First-principles data

(010)-oriented orthorhombic Ta2O5 surface in Cmmm, no. 65, thickness t = 13.0 Å / PBEsol / valence band maximum below the vacuum level 5.6 eV
(10-10)-oriented hexagonal LiCaP surface in P-62m, no. 189, thickness t = 18.0 Å / LDA / valence band maximum below the vacuum level 3.1 eV
galena (PbS), (001) surface, thickness t = 14.8 Å / HSE06@PBE / valence band maximum below the vacuum level 4.5 eV [experiment: PbS (Fm-3m): ionisation energy 5 eV (photoemission threshold)]
(001)-oriented monoclinic Te11Se surface in C2, no. 5, thickness t = 5.9 Å / LDA / valence band maximum below the vacuum level 5.5 eV
(100)-oriented TiO2-II surface in Pbcn, no. 60, thickness t = 4.5 Å / PBE / valence band maximum below the vacuum level 7.9 eV [experiment: TiO2 (phase not stated): ionisation energy 7.3 eV]
(001)-oriented α-PbO2-type GeO2 surface in Pbcn, no. 60, thickness t = 4.8 Å / HSE06@PBE / valence band maximum below the vacuum level 9.6 eV
(100)-oriented orthorhombic InGaSb2 surface in Pmn2_1, no. 31, thickness t = 8.9 Å / r2SCAN / valence band maximum below the vacuum level 4.8 eV
hexagonal BN in P-6m2, no. 187, isolated sheet, 4-layer / HSE06 (remark: doubtful) / valence band maximum below the vacuum level 6.6 eV
β-HfNBr in R-3m, sheet, 2 layers / r²SCAN+rVV10 / valence band maximum below the vacuum level 6.5 eV
(100)-oriented orthorhombic HfZrO4 surface in Cmmm, no. 65, thickness t = 6.9 Å / PBE / valence band maximum below the vacuum level 7.3 eV
gamma-InSe in R3m, no. 160, isolated sheet, 3-layer / r²SCAN+D4 / valence band maximum below the vacuum level 5.7 eV
zinc-blende GaP in F-43m, (110) surface, 7.7 Å film / PBE / valence band maximum below the vacuum level 5.4 eV [experiment: ionisation energy 5.95 eV ((110) face)]
(110)-oriented tetragonal YScInN3 surface in I4mm, no. 107, thickness t = 9.4 Å / r²SCAN+rVV10 / valence band maximum below the vacuum level 3.8 eV
WS2, sheet / PBE / valence band maximum below the vacuum level 5.7 eV
(100)-oriented tetragonal KAlF4 surface in I-4m2, no. 119, thickness t = 11.0 Å / HSE06@PBE / valence band maximum below the vacuum level 10.7 eV
(100)-oriented orthorhombic MgSiN2 surface in Pna2_1, no. 33, thickness t = 5.3 Å / PBE0@PBE / valence band maximum below the vacuum level 6.1 eV